Computed values

Crystal; Space group; System; Functional; Remark; Result; experimental value
Mo2NbTaC2; P3m1, no. 156; -; r²SCAN; -; "phonon-limited in-plane resistivity ρab at 300 K 15.09 μΩ cm; c-axis electron-phonon resistivity at 300 K 12.19 μΩ cm; electron-phonon coupling constant λ 0.367; electron mean free path λ (300 K) 8.621 nm"; -
Mo4Cu; I4/m; -; GGA-PBEsol; -; "single-crystal elastic constant C44 100.5 GPa; unscreened plasma energy averaged over polarisation directions 4.821 eV; ωp (basal plane) 4.478 eV; bare c-axis plasma frequency ωp,c 5.441 eV; ρ0λ averaged over transport directions 8.925 10⁻¹⁶ Ω m²; (ρλ)_ab 10.14 10⁻¹⁶ Ω m²"; -
AgPF4; P4/mmm, no. 123; -; HSE06+BSE; -; lowest direct exciton binding energy 0.521 eV; -
tetragonal yttrium niobate; -; -; SevenNet-l3i5 (machine-learned potential); -; atomic volume 13 A^3/atom; YNbO4 (C2/c): volume 12.36 Å³/atom (diffraction)
RuLuCsH6; F-43m, no. 216; -; r2SCAN+D3(BJ)-ATM; -; "frequency of the lowest Γ-point optical mode (negative values denote imaginary frequencies) -277.1 cm^-1; direction-averaged optical dielectric constant 5.222; zero-frequency electronic refractive index (directional average) 2.285; signed birefringence (nε − nω) 0.000"; -
WZn3N4; I-42m, no. 121; -; HSE; doubtful; hole effective mass (harmonic mean over directions) 1.660 m0; -
Ga (gallium); R-3m, no. 166; at 3 GPa; r²SCAN; -; electronic density of states near the Fermi level (within about 0.4 eV) 0.198 states/eV per atom; -
RuSe2 (ruthenium diselenide); C2/m, no. 12; +1.2% shear strain between [001] and [010]; r2SCAN+D3(BJ); -; "elastic strain energy 0.651 meV per atom; stress in shear 0.855 GPa"; -